According to PBE, TaReS4 [P-6m2] (remark: doubtful: it includes the strain energy of another functional's geometry) has an enthalpy of formation of -0.74 eV/atom.
According to vdW-DF2, PtAg3 [Pm-3m] has a calculated band gap of 0.00 eV.
According to PBEsol, Sn7Si5 [P3m1] (-3% biaxial strain in the (0001) plane, other dimensions held) has a D(E) averaged from about 0.4 eV below to about 0.4 eV above E_F of 0.161 states/eV per atom and an average in-plane normal stress (+ tensile, − compressive) of -4.283 GPa.
Experimentally, AlN (F-43m) has a highest zone-centre phonon of 646 cm⁻¹ (film, infrared spectroscopic ellipsometry). At the PBEsol level, wurtzite AlN [P63mc] (+3% uniaxial strain along [11-20], other dimensions held) (remark: without LO-TO splitting) shows a highest phonon wavenumber at q = 0 (without LO–TO splitting) of 695 1/cm.
At the PBEsol level, Ga5AlP6 [Cm] (+1.5% shear strain between [001] and [010]) shows a calculated direct band gap of 1.591 eV.
At the PBEsol level, In2AuGaP4 [Pmm2] (-2.4% biaxial strain in the (100) plane) shows an a-axis lattice constant of 4.130 Å, a lattice constant b of 8.006 Å, a c-axis lattice parameter of 5.379 Å, a density of 5.791 g/cm3, an average nearest-neighbor distance of 2.384 Å and a distance from gallium to the closest atom in its first coordination shell of 2.321 Å.
At the RPBE level, SnPbGe2 [R3m] (+0.5% uniaxial strain along [0001]) shows a calculated band gap of 0.00 eV.
In experiments on Se (P3121), the band gap is 1.75 eV (300 K). According to PBEsol, t-Se has a calculated band gap of 0.91 eV.
According to PBEsol, Ba2FeSnO6 [P4/mmm] (-0.75% uniaxial strain along [001]) has a calculated band gap of 0.00 eV.
At the MACE-MPA-0 (machine-learned potential) level, Co3Ni2Si10 [C2/m] (-1.2% biaxial strain in the (001) plane) shows a ΔE vs. the undeformed cell of 2.916 meV atom⁻¹ and an average in-plane normal stress (+ tensile, − compressive) of -2.994 GPa.
At the MACE-MPA-0 (machine-learned potential) level, ordered Sc0.5Ga0.5N [P4/mmm] shows a bulk modulus K of 192 GPa.
According to PBEsol, PtNi3Si4 [R3] (-4.5% biaxial strain in the (0001) plane, other dimensions held) has a D(E) averaged from about 0.2 eV below to about 0.2 eV above E_F of 0.362 states/eV per atom, a ΔE vs. the undeformed cell of 74.06 meV atom⁻¹ and an average in-plane normal stress (+ tensile, − compressive) of -24.14 GPa.